Computed values

HSE06+D3 predicts that InSe (space group C2/m) (remark: doubtful: the k-points may have missed a band edge, or a crossing of bands) has a computed min. direct gap of 2.145 eV. Experiment gives InSe (hexagonal layered) a smallest direct gap of 1.4 eV.
rSCAN predicts that cubic AlN (aluminum nitride) (space group Fm-3m, #225) (under uniaxial strain of -3% in the [110] direction, other dimensions fixed) has a computed min. direct gap of 6.703 eV. When AlN (F-43m) is measured, the smallest direct gap is 5.93 eV (film, spectroscopic ellipsometry).
DD-r²SCANH gives rhombohedral BaAl2TiO6 (barium aluminum titanium oxide) (space group R-3, #148) a computed min. direct gap of 6.506 eV.
PBEsol+D3(BJ) predicts that triclinic AlAsSSe3 (space group P1, #1) (same cell size and shape as AlPSSe3) has a computed min. direct gap of 1.092 eV.
rev-vdW-DF2 predicts that orthorhombic P2S3 (diphosphorus trisulfide) (space group Pnma, #62) has a computed min. direct gap of 0.891 eV.
hybrid DFT (HSE06) predicts that orthorhombic CdZn5SiO8 (space group Immm, #71) has a computed min. direct gap of 2.432 eV and a median optical transition energy of 10.62 eV.
hybrid DFT (HSE06) gives Mo3WO12 (space group Cm) (+1% biaxial strain in the (001) plane) a computed min. direct gap of 3.150 eV.
rVV10 gives C14H4S12 (space group P-1) (at 2 GPa) a computed min. direct gap of 0.789 eV.
v2-sregTM predicts that monoclinic C7H5BrS2 (space group P2_1, #4) has a computed min. direct gap of 1.589 eV.
N12-SX predicts that tetragonal HfCa2S2Se2 (space group I4/mmm, #139) has a computed min. direct gap of 1.183 eV.
DFT (r2SCAN) predicts that tetragonal ordered Cd0.8Zn0.2S (space group I-4m2, #119) has a computed min. direct gap of 1.653 eV.
hybrid DFT (HSE06) predicts that Ga2PAs (space group Cm) (+1% biaxial strain in the (010) plane) has a computed min. direct gap of 1.841 eV. When GaP0.5As0.5 (alloy, F-43m) is measured, the smallest direct gap is 2.04 eV (polycrystal, 1e+17 carriers per cm³, 300 K, electroreflectance).
hybrid DFT (HSE06) predicts that cubic Na3TeF (space group Pm-3m, #221) ((001) biaxial strain, ε = +0.5%) has a computed min. direct gap of 3.335 eV, a strain energy of 0.192 meV atom⁻¹ and a mean in-plane stress (negative in compression) of 0.333 GPa.
N12 gives monoclinic Pb5H10N2Te2 (space group C2/c, #15) (6 GPa) a computed min. direct gap of 1.163 eV.
DFT (LDA) predicts that rhombohedral BaGe7P12 (space group R-3, #148) has a computed min. direct gap of 1.127 eV.
rVV10 predicts that monoclinic BiSc2SbSe6 (space group Cm, #8) (+4.5% [001]/[010] shear strain) has a computed min. direct gap of 0.826 eV.
DFT (r2SCAN) predicts that cubic La2Pd2O7 (lanthanum palladium oxide) (space group Fd-3m, #227) has a computed min. direct gap of 1.225 eV.
HSE06+D3(BJ) predicts that triclinic C9H7As3 (space group P-1, #2) (4 GPa) has a computed min. direct gap of 0.832 eV.
HSE06+D3 predicts that orthorhombic SeO2 (selenium dioxide) (space group Pmc2_1, #26) ((100) biaxial strain, ε = -0.75%) has a computed min. direct gap of 5.533 eV, a median optical transition energy of 9.162 eV, a strain energy of 0.516 meV atom⁻¹ and a mean in-plane stress (negative in compression) of -0.348 GPa.
DD-r²SCANH gives triclinic Zn3Cd2Te2O3 (space group P1, #1) a computed min. direct gap of 1.357 eV.
B1WC gives orthorhombic SnGe2 (tin germanide) (space group C222_1, #20) a computed min. direct gap of 0.690 eV.
GW (G0W0 from HSE06) gives monoclinic Ge2Sb2Se5 (space group Cm, #8) (uniaxial strain ∥ [100]: +1.5%) a computed min. direct gap of 0.335 eV.
hybrid DFT (HSE06) predicts that monoclinic ordered Mg0.25Zn0.75HfN2 (space group C2, #5) has a computed min. direct gap of 3.536 eV.
HISS+SOC predicts that monoclinic Sn6SSeTe4 (space group Cm, #8) (same cell size and shape as Pb6SSeTe4) has a computed min. direct gap of 0.533 eV.
hybrid DFT (HSE06) predicts that triclinic Cs2PbO2 (cesium lead oxide) (space group P-1, #2) has a computed min. direct gap of 2.701 eV.
HISS gives cubic MgCdGe (magnesium cadmium germanide) (space group F-43m, #216) (uniaxial strain ∥ [111]: +1.5%) (remark: doubtful: the gap is so narrow that the bands may be crossed or inverted) a computed min. direct gap of 0.671 eV.
HSE12s gives CaGeS2O8 (space group R-3m) a computed min. direct gap of 5.394 eV.
hybrid DFT (HSE06) gives LiZrCoSi (space group F-43m) (on the lattice of LiZrIrSi) a computed min. direct gap of 2.266 eV, a hole effective mass mh* harmonically averaged over directions of 1.062 m0, a Hill-averaged shear modulus GH of 59.43 GPa, a modulus of elasticity (Hill average) of 145.6 GPa, a stiffness matrix element C11 of 164.2 GPa and a stiffness matrix element C12 of 50.47 GPa.
DFT (PBEsol) gives Ge2N2O (space group Cmc21) (-2% uniaxial strain along [010]) a computed min. direct gap of 2.966 eV.
hybrid DFT (HSE06) predicts that rhombohedral MgAl2O4 (magnesium aluminate) (space group R3m, #160) (uniaxial strain ∥ [11-20]: -1.2%) has a computed min. direct gap of 6.685 eV, a strain energy of 1.256 meV atom⁻¹ and a uniaxial stress (tension positive) of -3.594 GPa.
evGW0@r²SCAN gives monoclinic SrGe2I6 (space group C2/m, #12) a computed min. direct gap of 3.607 eV.
B1WC predicts that monoclinic ordered Cd0.4Hg0.6Te0.1S0.3Se0.6 (space group Pm, #6) (remark: doubtful) has a computed min. direct gap of 0.307 eV.